{"compound": "Ga3AlSb3As", "space_group": "Amm2", "system": "+2.4% biaxial strain in the (001) plane, other dimensions held", "method": "CHGNet 0.3.0 (machine-learned potential)", "energy relative to the unstrained cell [meV/atom]": 7.985, "mean in-plane stress, positive in tension [GPa]": 1.804}
{"compound": "MnZnSe2", "space_group": "C2/m", "method": "PBEsol", "volume [Å³ per atom]": 18.6}
{"compound": "Ga3PAs2", "space_group": "Cc", "method": "PBE0@PBE", "theoretical band gap [eV]": 2.37}
{"compound": "Na6BiAs", "space_group": "P4/mmm", "method": "r2SCAN", "remark": "doubtful: the result may have an error that comes from the set-up or the analysis", "elastic constant C44 [GPa]": 28.90, "Poisson's ratio (Hill average)": 0.214, "longitudinal speed of sound in a polycrystal [km/s]": 3.690, "transverse speed of sound in a polycrystal [km/s]": 2.227, "elastic Debye temperature [K]": 251.8}
{"compound": "MgTiS3", "space_group": "P1", "method": "PBEsol", "remark": "doubtful: the gap is so narrow that the bands may be crossed or inverted", "theoretical smallest direct gap [eV]": 0.196}
{"compound": "SnSi2Ge3", "space_group": "Cc", "system": "biaxial ε_∥ = +1.5%, (001) plane", "method": "GFN1-xTB (tight binding)", "volume [Å³ per atom]": 24.9}
{"compound": "B20 cobalt monosilicide", "method": "SevenNet-l3i5 (machine-learned potential)", "remark": "without LO-TO splitting", "top optical phonon [cm⁻¹]": 409, "observed": "highest zone-centre phonon 423.4 cm⁻¹ (B20 cubic, single crystal, 40 K, inelastic neutron scattering)"}
{"compound": "Si4C3Ge", "space_group": "Amm2", "system": "ε_[010] = +1.6%, uniaxial", "method": "PBEsol", "theoretical band gap [eV]": 0.00}
{"compound": "Zr2HfNb2N5", "space_group": "R3m", "method": "PET-OMAD-S (machine-learned potential)", "energy of formation [eV per atom]": -1.65}
{"compound": "nickelous oxide", "system": "2D form, same cell size and shape as SnO", "method": "PBEsol", "remark": "doubtful", "mean distance to the nearest neighbour [Å]": 1.905, "height between the outermost atoms [Å]": 0.467, "mean distance from the Ni site to its 4 nearest neighbours [Å]": 1.905}
{"compound": "ZrSiS4", "space_group": "R-3m", "method": "PBEsol", "volume [Å³ per atom]": 17.2}
{"compound": "ordered PbTe0.75Se0.25", "space_group": "Pm-3m", "system": "ε_[110] = -2%, uniaxial", "method": "PBEsol", "volume [Å³ per atom]": 31.8}
{"compound": "Ni2PBr", "space_group": "P-6m2", "method": "HSE06", "theoretical band gap [eV]": 0.00}
{"compound": "Y2Zn3Sb4", "space_group": "P-43m", "system": "1 GPa", "method": "PBE", "volume [Å³ per atom]": 32.3}
{"compound": "MgCd4SSe4", "space_group": "Imm2", "method": "PBE+D3(BJ)", "remark": "doubtful: the cell isn't fully relaxed", "energy of formation [eV per atom]": -0.73}
{"compound": "HfTiS4", "space_group": "P-3m1", "method": "LDA", "bulk modulus [GPa]": 44}
{"compound": "gallium monophosphide", "space_group": "P63/mmc", "method": "PBEsol", "energy of formation [eV per atom]": -0.02, "observed": "GaP (F-43m): formation enthalpy -101 kJ/mol"}
{"compound": "NiFe2", "space_group": "Fm-3m", "method": "PBE", "lowest optical phonon at the zone centre (negative if imaginary) [cm⁻¹]": 183.8}
{"compound": "cubic scandium(III) nitride", "method": "PBE", "remark": "without LO-TO splitting", "top optical phonon [cm⁻¹]": 289, "observed": "ScN (Fm-3m): highest zone-centre phonon 340.7 cm⁻¹ (film, spectroscopic ellipsometry)"}
{"compound": "B2NP", "space_group": "P-6m2", "method": "GFN1-xTB (tight binding)", "remark": "doubtful: it relaxed to a cell whose proportions differ from the given one's by over 8%", "elastic constant C44 [GPa]": 4.21, "Poisson's ratio (Hill average)": 0.420}
{"compound": "Hf2ZrTi2N5", "space_group": "Imm2", "method": "vdW-DF-cx", "volume [Å³ per atom]": 10.9}
{"compound": "Au3Ag4In5", "space_group": "Cm", "method": "PBEsol+D3(BJ)", "theoretical band gap [eV]": 0.00}
{"compound": "ordered TiSe1.5S0.5", "system": "2D form, under an in-plane biaxial strain of +3%", "method": "r2SCAN", "theoretical band gap [eV]": 0.90}
{"compound": "AuAgSn2", "space_group": "Pmma", "method": "AM05", "density of states within about 0.2 eV of the Fermi level [states/eV per atom]": 0.341}